- trigonal Au2 In1 Sb3 (space group P3m1): PET-OMAD-S (machine-learned potential) (remark: without LO-TO splitting) highest-frequency Γ mode without LO–TO splitting 169 cm⁻¹
- tetragonal As2 Mg1 O6 (space group P42/mnm): DFT-PBEsol (remark: without LO-TO splitting) highest-frequency Γ mode without LO–TO splitting 820 cm⁻¹
- trigonal Hg1 Mg2 Se1 Te2 (space group P3m1): PET-OMAD-S+D3(BJ) (machine-learned potential) (remark: without LO-TO splitting) highest-frequency Γ mode without LO–TO splitting 297 cm⁻¹
- rhombohedral Ga1 Se2 Tl1 (space group R-3m): PET-OMat-S (machine-learned potential) (remark: without LO-TO splitting) highest-frequency Γ mode without LO–TO splitting 196 cm⁻¹
- L10 PtPd, -0.75% (001) biaxial strain: DFT-PBE (remark: without LO-TO splitting) highest-frequency Γ mode without LO–TO splitting 200 cm⁻¹
- monoclinic Al3 N8 Nb3 (space group Pm): PET-OMat-S+D3(BJ) (machine-learned potential) (remark: without LO-TO splitting) highest-frequency Γ mode without LO–TO splitting 943 cm⁻¹
- hexagonal close-packed zinc metal: DFT-r2SCAN (remark: without LO-TO splitting) highest-frequency Γ mode without LO–TO splitting 153 cm⁻¹; vs experimental value: highest zone-centre phonon 4.57 THz (hcp, 80 K, Γ3+ mode)
- rhombohedral As1 Ga1 In1 N1 (space group R3m): PET-OMat-S (machine-learned potential) (remark: without LO-TO splitting) highest-frequency Γ mode without LO–TO splitting 519 cm⁻¹
- YSc4GaN6 (space group Cmmm): PET-MAD-S 1.6 (machine-learned potential) (remark: without LO-TO splitting) highest-frequency Γ mode without LO–TO splitting 608 cm⁻¹
- monoclinic Mo5 N8 W3 (space group C2/m): PET-OMAD-S (machine-learned potential) (remark: doubtful: the cells may differ in a second way, such as a distortion that only some of them made, so their differences needn't come from the stated change; without LO-TO splitting) highest-frequency Γ mode without LO–TO splitting 629 cm⁻¹
- h-boron nitride (space group P63/mmc), uniaxial [11-20] strain of +0.8%: DFT (LDA) (remark: without LO-TO splitting) highest-frequency Γ mode without LO–TO splitting 1412 cm⁻¹; vs experimental value: unstrained BN (hexagonal, P63/mmc): highest zone-centre phonon 1370 cm⁻¹ (Lorentz oscillator parameters from literature infrared data)
- trigonal Al1 Ga2 N4 Sc1 (space group P3m1), under 16 GPa pressure: DFT-PBE (remark: without LO-TO splitting) highest-frequency Γ mode without LO–TO splitting 815 cm⁻¹
- hexagonal Al5 N7 W2 (space group P-6m2): PET-OMat-S (machine-learned potential) (remark: without LO-TO splitting) highest-frequency Γ mode without LO–TO splitting 717 cm⁻¹
- rock-salt TiN (space group Fm-3m), +3.6% shear strain between [110] and [001]: PET-OMAD-S (machine-learned potential) (remark: without LO-TO splitting) highest-frequency Γ mode without LO–TO splitting 538 cm⁻¹
- AgInHf2O6 (space group P4/mmm): SevenNet-l3i5 (machine-learned potential) (remark: without LO-TO splitting) highest-frequency Γ mode without LO–TO splitting 759 cm⁻¹
- B2 potassium bromide, under 2 GPa pressure: DFT (LDA) (remark: without LO-TO splitting) highest-frequency Γ mode without LO–TO splitting 129 cm⁻¹; vs experimental value: KBr (Fm-3m): highest zone-centre phonon 115 cm⁻¹ (film, far-infrared transmission)
- tetragonal B1 C2 Tl2 (space group I4/mmm): DFT-PBEsol (remark: without LO-TO splitting) highest-frequency Γ mode without LO–TO splitting 1429 cm⁻¹
- tetragonal Ni2 Pt1 (space group I4/mmm): SevenNet-l3i5 (machine-learned potential) (remark: without LO-TO splitting) highest-frequency Γ mode without LO–TO splitting 239 cm⁻¹
- cubic Cs2SnI6 (cesium hexaiodostannate(IV)) (space group Fm-3m), uniaxial [111] strain of -2%: PET-OMat-S (machine-learned potential) (remark: without LO-TO splitting) highest-frequency Γ mode without LO–TO splitting 150 cm⁻¹
- rhombohedral antimony(III) selenide (space group R-3m): PBE+D3(BJ) (remark: without LO-TO splitting) highest-frequency Γ mode without LO–TO splitting 207 cm⁻¹; vs experimental value: Sb2Se3 (Pnma): highest zone-centre phonon 213 cm⁻¹ (at 300 K, by Raman spectroscopy, on a single crystal)
- tetragonal Al1 In1 Sb2 (space group I-42d), +3% (001) biaxial strain, out-of-plane dimension fixed: DFT-PBEsol (remark: without LO-TO splitting) highest-frequency Γ mode without LO–TO splitting 283 cm⁻¹
- cubic Sn3N4 (tin(IV) nitride) (space group I-43d): PET-MAD-S 1.6 (machine-learned potential) (remark: without LO-TO splitting) highest-frequency Γ mode without LO–TO splitting 718 cm⁻¹
- BaSnTi2O6 (space group Imm2): DFT-PBEsol (remark: without LO-TO splitting) highest-frequency Γ mode without LO–TO splitting 782 cm⁻¹
- LiNi2Tl (space group P63/mmc): SevenNet-l3i5 (machine-learned potential) (remark: without LO-TO splitting) highest-frequency Γ mode without LO–TO splitting 375 cm⁻¹